Calculated properties

orthorhombic VCoSi in Pnma, +1% biaxial strain in the (001) plane; PBE; volume: 12.2 Å³/atom; vs measured: unstrained VCoSi (Pnma): volume = 12.23 Å³/atom (293 K, diffraction)
Hg3SeTe2 in I-4m2, on the lattice of Cd3SeTe2; PBEsol; shear modulus (Hill average): 13.37 GPa; Young's modulus (Hill average): 36.74 GPa; elastic constant C11: 72.93 GPa; elastic constant C12: 31.12 GPa; elastic constant C13: 43.45 GPa; elastic constant C33: 57.10 GPa